DFT results

When NiWO4 (P2/c) is measured, the optical gap is 3.0 eV (from a Tauc plot that assumes an indirect gap, at room temperature, by optical absorption, on a platelet of compacted powder). r2SCAN+U+rVV10 predicts that NiWO4 in P2/c has a calculated band gap of 3.12 eV.
DFT-r2SCAN predicts that a (211) slab of FeB-type LaCu has a surface energy of 0.99 J/m2.